At the HSE level, SiGe (R-3m, rhombohedral) (+1.5% biaxial strain in the (0001) plane) shows a calculated VBM–CBM gap of 0.9 eV. In experiments on Si0.5Ge0.5 (alloy, amorphous), the optical gap is 1.45 eV (film, hydrogenated a-Si,Ge:H, about 50 at.% Ge, glow discharge, Tauc plot).
At the GGA-PBE level, Al3PAs2 (Cc, monoclinic) shows a density ρ of 3.206 g/cm³, a nearest-neighbor distance averaged over all atoms of 2.420 angstrom, a cell parameter a of 6.924 angstrom, a lattice parameter b of 12.00 angstrom, a lattice parameter c of 6.923 angstrom and a β angle of the conventional unit cell of 109.4 degrees.
At the r²SCAN level, Co2GaAl (P4/mmm) shows a density of states within about 0.2 eV of the Fermi energy of 0.461 states/eV per atom and an avg. Fermi velocity vF of 2.530 10⁵ m/s.
At the GGA-PBE level, Co3Ni4Cu (P4mm, tetragonal) shows a cell parameter a of 2.490 angstrom, a lattice parameter c of 14.22 angstrom, a density ρ of 8.954 g/cm³, a nearest-neighbor distance averaged over all atoms of 2.471 angstrom, a minimum distance from Co to its nearest neighbors of 2.438 angstrom and a longest center-to-vertex distance in the Co coordination polyhedron of 2.571 angstrom.
According to HSE, Sn2SiGeO8 (Pmmm, orthorhombic) has a calculated minimum direct band gap of 2.954 eV.
At the GGA-PBE level, Mn4HgO8 (C2/m, monoclinic) shows a calculated VBM–CBM gap of 0.1 eV.
At the GGA-PBEsol level, hafnium titanate (P4/nbm, tetragonal) (-0.8% biaxial strain in the (001) plane) shows an elastic strain energy of 2.094 meV per atom and an avg. in-plane stress (+ = tension) of -3.753 GPa.
According to PBE+D3(BJ), 1T-SnSe2 (P-3m1) (-1.5% biaxial strain in the (0001) plane, other dimensions held) has a lowest q = 0 optical phonon frequency ν_opt (minus sign if imaginary) of 125.3 1/cm.
At the r²SCAN level, Si3GeN4SeO (P1, triclinic) (+0.75% biaxial strain in the (100) plane) shows an atomic volume of 13 Å^3/atom.
At the PW91 level, rhombohedral barium metatitanate (R3m, rhombohedral) (+3% uniaxial strain along [0001]) shows a CBM effective mass of 1.28 mₑ. In experiments on unstrained BaTiO3 (P4mm), the electron mass is 6.5 m_e.
According to PET-OMat-S (machine-learned potential), IrCoNi2Al4 (Pmmm, orthorhombic) has an atomic volume of 12 Å^3/atom.
According to GGA-PBE, Li2TaNbS6 (R-3, rhombohedral) (remark: doubtful: it includes the strain energy of another functional's geometry) has a ΔEf of -1.0 eV/atom.
At the GGA-PBE level, Pt3Cu (Pmmm, orthorhombic) (-2.4% uniaxial strain along [001]) (remark: doubtful) shows a uniaxial stress (+ tensile, − compressive) of -6.080 GPa.
At the PET-OMat-S (machine-learned potential) level, La3YAl4O12 (Im-3m, cubic) shows an atomic volume of 11 Å^3/atom.
At the GGA-PBE level, a two-dimensional (2D) nanosheet of Sc2SeTe2 (+2% uniaxial strain in its plane, at right angles to a shortest lattice vector) shows an IP of 5.3 eV.
At the MACE-MPA-0 (machine-learned potential) level, Ge3Si2C (P3m1, trigonal) (-1.5% biaxial strain in the (0001) plane) shows an atomic volume of 18 Å^3/atom.
According to GGA-PBE, HfZrN2 (P-6m2, hexagonal) (+0.5% uniaxial strain along [1-100]) has an average strain perpendicular to the loading direction of -0.103 %.
According to GGA-PBEsol, AlNi (R-3m) (+4.5% biaxial strain in the (0001) plane, other dimensions held) has a nearest-neighbor distance averaged over all atoms of 2.526 angstrom, a minimum distance from Al to its nearest neighbors of 2.526 angstrom and a longest center-to-vertex distance in the Al coordination polyhedron of 2.823 angstrom.
At the HSEsol level, HfZrSi2O8 (P-4m2, tetragonal) shows a calculated VBM–CBM gap of 5.0 eV.
At the GGA-PBEsol level, In3Al3N4As2 (P3m1, trigonal) (+1.5% biaxial strain in the (0001) plane) shows a density of states within about 0.4 eV of the Fermi energy of 0.066 states/eV per atom, an elastic strain energy of 4.124 meV per atom and an avg. in-plane stress (+ = tension) of 2.652 GPa.
At the LDA level, In2GaSe3 (P-3m1, trigonal) (on the lattice of In2GaTe3) shows a calculated VBM–CBM gap of 0.0 eV.
At the PET-OMat-S (machine-learned potential) level, ZrSi7C8 (P3m1) shows an atomic volume of 11 Å^3/atom.
According to rev-vdW-DF2, SnZnSSe (P-6m2, hexagonal) (remark: without LO-TO splitting) has a highest phonon wavenumber at q = 0 (without LO–TO splitting) of 358 1/cm.
At the BLYP level, CoNi7Al8 (Pmmm, orthorhombic) shows a density of states within about 0.4 eV of the Fermi energy of 0.461 states/eV per atom, a spin polarization near EF of -2.15 % and a highest spin moment of any atom of 0.456 μ_B.
At the PET-OMat-S (machine-learned potential) level, KSbSe2 (P2/c) (+1.5% uniaxial strain along [001]) shows an atomic volume of 35 Å^3/atom. When unstrained KSbSe2 (P-1) is measured, the volume is 30.48 Å³/atom (diffraction).
According to GGA-PBEsol, PtNi3Si4 (Pm, monoclinic) has a ΔEf of -0.6 eV/atom.
At the MACE-MPA-0 (machine-learned potential) level, AuNi3In2 (P-6m2, hexagonal) shows a lowest q = 0 optical phonon frequency ν_opt (minus sign if imaginary) of -60.54 1/cm.
At the GGA-PBEsol level, AgAlAs2P2 (C2, monoclinic) (at 1 GPa) shows a longest center-to-vertex distance in the Al coordination polyhedron of 2.529 angstrom and a volume change of -1.736 %.
According to LDA, TaWMo2 (Fm-3m, cubic) has a density of states within about 0.2 eV of the Fermi energy of 0.450 states/eV per atom and an avg. Fermi velocity vF of 7.078 10⁵ m/s.
According to SevenNet-l3i5 (machine-learned potential), Ge3Sn (P-3m1, trigonal) (+1.6% biaxial strain in the (0001) plane, other dimensions held) (remark: without LO-TO splitting) has a highest phonon wavenumber at q = 0 (without LO–TO splitting) of 218 1/cm.
At the r²SCAN level, YGaN2 (P3m1, trigonal) shows a density ρ of 5.218 g/cm³, a nearest-neighbor distance averaged over all atoms of 2.027 angstrom, a cell parameter a of 3.538 angstrom, a lattice parameter c of 5.480 angstrom and a mean Y-site bond distance (CN = 4) of 2.207 angstrom.
At the LAK level, ZrNiSi2 (P4/mmm, tetragonal) shows an atomic volume of 15 Å^3/atom.